{"formula": "AlCrZnS4", "sg": "Imma, #74", "case": "neutral Cr_Al, 28-site supercell", "xc": "HISS", "calculated largest spacing between adjacent energy levels near the Fermi level [eV]": 2.608, "calculated HOMO-LUMO energy gap ΔE_HL [eV]": 2.608, "total spin moment per cell [Bohr magnetons]": 15, "maximum site-projected spin moment [Bohr magnetons]": 2.994}
{"formula": "SrSnGeO5", "sg": "C2/c", "case": "Si substituting for Sn, 1 in 4", "xc": "LDA", "calculated largest spacing between adjacent energy levels near the Fermi level [eV]": 2.471, "calculated HOMO-LUMO energy gap ΔE_HL [eV]": 2.471}
{"formula": "HfBa2Se4", "sg": "P2_1/m, #11", "xc": "HSE06", "calculated largest spacing between adjacent energy levels near the Fermi level [eV]": 2.966, "calculated HOMO-LUMO energy gap ΔE_HL [eV]": 2.966}
{"formula": "Si7C", "sg": "I-42m, #121", "case": "neutral C_i, 32-site supercell", "xc": "DD-RSH-CAM", "calculated largest spacing between adjacent energy levels near the Fermi level [eV]": 0.655, "calculated HOMO-LUMO energy gap ΔE_HL [eV]": 0.655}
{"formula": "Pb6S2Se3Te", "sg": "C2/m", "case": "P substituting for S, 25% P", "xc": "r²SCAN", "calculated largest spacing between adjacent energy levels near the Fermi level [eV]": 0.607, "calculated HOMO-LUMO energy gap ΔE_HL [eV]": 0.000}
{"formula": "thortveitite-type Sc2Ge2O7", "sg": "C2/m, #12", "xc": "LDA", "calculated largest spacing between adjacent energy levels near the Fermi level [eV]": 4.370, "calculated HOMO-LUMO energy gap ΔE_HL [eV]": 4.370}
{"formula": "ZrScLuO5", "sg": "Cmc2_1, #36", "xc": "SCAN0", "calculated largest spacing between adjacent energy levels near the Fermi level [eV]": 7.127, "calculated HOMO-LUMO energy gap ΔE_HL [eV]": 7.127}
{"formula": "ordered In0.125Ga0.75Al0.125N", "sg": "F-43m, #216", "case": "neutral Ga_i, 32-site supercell", "xc": "LDA", "calculated largest spacing between adjacent energy levels near the Fermi level [eV]": 1.016, "calculated HOMO-LUMO energy gap ΔE_HL [eV]": 0.000}
{"formula": "β-GaS", "case": "Fe_Ga, substitution level 1/16", "experiment": "undoped GaS (P63/mmc): band gap = 2.5 eV", "xc": "GW (G0W0@r²SCAN)", "remark": "doubtful", "calculated largest spacing between adjacent energy levels near the Fermi level [eV]": 1.553, "calculated HOMO-LUMO energy gap ΔE_HL [eV]": 1.553}
{"formula": "HfSe3", "sg": "P2_1/m, #11", "experiment": "band gap = 1.02 eV", "xc": "r²SCAN", "calculated largest spacing between adjacent energy levels near the Fermi level [eV]": 0.529, "calculated HOMO-LUMO energy gap ΔE_HL [eV]": 0.529}
{"formula": "YMn3Al4O12", "sg": "Im-3", "case": "Pb substituting for Mn, 1 in 6", "xc": "HSE06", "remark": "not the ground state; doubtful", "calculated largest spacing between adjacent energy levels near the Fermi level [eV]": 1.496, "calculated HOMO-LUMO energy gap ΔE_HL [eV]": 1.169, "total spin moment per cell [Bohr magnetons]": 19}
{"formula": "tetragonal GaAgS2", "experiment": "band gap = 2.7 eV (77 K, photoluminescence excitation)", "xc": "RS-DDH", "calculated largest spacing between adjacent energy levels near the Fermi level [eV]": 2.348, "calculated HOMO-LUMO energy gap ΔE_HL [eV]": 2.348}